| crystal | symmetry | system | method | remark | result | expt. |
|---|---|---|---|---|---|---|
| Cu2MnNiAs2 | P21/m | - | PBE | - | lattice constant a 6.507 Å; lattice constant b 3.678 Å; lattice constant c 7.314 Å; β of the conventional cell 92.95 ° | - |
| TiCr2Mo3N6 | P-31m | - | MACE-MPA-0 (machine-learned potential) | - | shear modulus (Hill average) 194.4 GPa; Young's modulus (Hill average) 503.7 GPa; highest zone-centre vibration of the computed cell 621.0 cm⁻¹; energy of mixing from CrMoN2 and TiMoN2 in the P-3m1 structure -29.95 meV/atom; Poisson's ratio (Hill average) 0.295; longitudinal speed of sound in a polycrystal 9.339 km/s | - |
| Hf1 Se6 Ti2 | - | neutral missing titanium atom (VTi) in a sheet, 36-site supercell | PBEsol | - | height between the outermost atoms 3.141 Å; mean outward shift of the defect site's first shell of neighbours 0.075 Å; largest shift of a host atom 0.091 Å | - |
| trigonal ordered Ge1.5Si1.5C | P3m1, #156 | (11-20) face, d_slab = 6.7 Å | PBE | - | work function 4.29 eV | - |
| tetragonal Al1 Co1 Nb1 Ru1 | P4mm, #99 | - | PET-OMat-S (machine-learned potential) | - | formation energy -0.42 eV per atom | - |
| rhombohedral Bi1 Sb1 Se1 Te2 | R3m, #160 | two-dimensional structure, 1 ML | LDA | doubtful | ionization potential 5.64 eV | - |
| GaAl4Sb5 | R3m | (11-20) surface, 8.7 Å film | PBE+D3(BJ) | - | theoretical band gap 0.75 eV | Al0.8Ga0.2Sb (alloy, F-43m): band gap = 1.49 eV (300 K, cast ingot, p-type 8.6e17 to 2.8e18 cm-3, optical) |
| monoclinic C1 Ge1 O2 Pt2 | Pc, #7 | (010) face, d_slab = 16.2 Å | PBE | doubtful: it includes the strain energy of another functional's geometry | surface energy 0.64 J/m² | - |
| L12 PtCu3 | - | - | LDA | - | density of states within about 0.4 eV of the Fermi level 0.404 states/eV per atom | - |
| In2CS | P3m1 | - | PBEsol | - | formation energy 0.25 eV per atom | - |
| trigonal Al1 As1 In2 P2 | P3m1, #156 | (11-20) face, d_slab = 4.2 Å | PBE | - | ionization potential 5.52 eV | - |
| orthorhombic Cu2 Y1 | Imma, #74 | - | PBEsol | - | lattice constant a 4.236 Å; lattice constant b 6.724 Å; lattice constant c 7.215 Å; density 6.981 g/cm³; mean distance to the nearest neighbour 2.606 Å; shortest distance between two atoms 2.451 Å | a = 4.308, b = 6.891, c = 7.303 Å (diffraction, on the paper's own axes) |
| trigonal ordered Ga0.25Al0.75As | P-3m1, #164 | (11-20) face, d_slab = 5.6 Å | PET-OMAD-S (machine-learned potential) | - | surface energy 0.66 J/m² | - |
| L12 PtNi3 | Pm-3m | (111) surface, 8.4 Å film | EAM (force field) | - | surface energy 2.24 J/m² | - |
| rutile HfO2 | P42/mnm | (001) surface, 4.8 Å film | HSE06@PBE | - | theoretical band gap 4.11 eV | bulk HfO2 (amorphous): band gap = 5.7 eV (electron energy loss spectroscopy) |
| monoclinic Cd3 Hg1 Mg2 Te6 | C2, #5 | - | PBE+D3(BJ) | doubtful: it includes the strain energy of another functional's geometry | energy of mixing from MgHg2Te3 and MgCd2Te3 in the I-4m2 structure 0.873 meV/atom | - |